Calculated properties

Within r2SCAN+D3, 1T-ZrS2 is found to have a computed E_g^dir of 1.80 eV.
Within r2SCAN+D3, corundum-type Mg4Ta2O9 in P-3c1, trigonal is found to have an a-axis length of 5.138 angstrom and a lattice constant c of 13.975 angstrom. In experiments on Mg4Ta2O9 (P-3c1), a = 5.161, c = 14.043 Å.